Computed values

- FeB-type TiSi (space group Pnma): GGA-PBEsol (remark: doubtful: it includes the strain energy of another functional's geometry) enthalpy of formation -0.85 eV per atom; vs expt.: formation enthalpy = -159 kJ/mol
- AlSb (space group F-43m), (110) surface, 8.8 Å film: GGA-PBEsol electron affinity χ 4.15 eV; vs expt.: electron affinity = 3.65 eV (single crystal, (110) face, photoelectric threshold minus gap)
- Si2GeC (space group P3m1): PET-MAD-S 1.6 (machine-learned potential) (remark: doubtful: the cell and its end members may not have kept one structure) energy of mixing ΔE_mix (reference states: SiC and SiGe, both in space group P63mc) 499.1 meV atom⁻¹
- rhombohedral SiGe (space group R3m, no. 160), biaxially strained by +2.4% in the (0001) plane ({111} in cubic notation): HSE calculated largest spacing between adjacent energy levels near the Fermi level 0.676 eV, calculated HOMO-LUMO energy gap ΔE_HL 0.676 eV; vs expt.: Si0.5Ge0.5 (alloy, amorphous): optical gap = 1.45 eV (film, hydrogenated a-Si,Ge:H, about 50 at.% Ge, glow discharge, Tauc plot)
- 3R-gallium selenide, sheet, 3 monolayers: r2SCAN+D4 ionization potential 5.57 eV; vs expt.: GaSe (P-6m2): ionisation energy = 5.4 eV (ultraviolet photoemission in ultrahigh vacuum)
- ZrCoH3 (space group Cmcm): GGA-PBE net spin moment 0.14 μ_B/atom
- B2 CoGa, substitutional Cu on the Ga site (Cu_Ga), 1 out of 16: SevenNet-0 (machine-learned potential) ΔE_sub 0.90 eV
- rhombohedral Mg₂CdZnO₄ (112̄0) (space group R3m, no. 160), t_film = 6.2 Å: GGA-PBE average distance from each atom to its closest neighbor 2.003 angstrom, slab thickness between the outermost nuclei 5.049 angstrom, shortest interatomic contact 1.900 angstrom
- beta-yttrium disilicate (110), t_film = 16.1 Å: GGA-PBEsol ionization potential 6.39 eV
- MgZn4Se3Te2 (space group Cm): PET-OMAD-S (machine-learned potential) enthalpy of formation -0.65 eV per atom
- tetragonal LaRu₂P₂ (101) (space group I4/mmm, no. 139), t_film = 3.8 Å: PW91 density of states within about 0.2 eV of the Fermi energy 1.190 states/eV per atom
- tetragonal zirconium trialuminide, neutral vacancy on the Al sublattice (V_Al) (site 2 of 3), aluminum-rich, 40 atoms/cell: r²SCAN formation energy 2.51 eV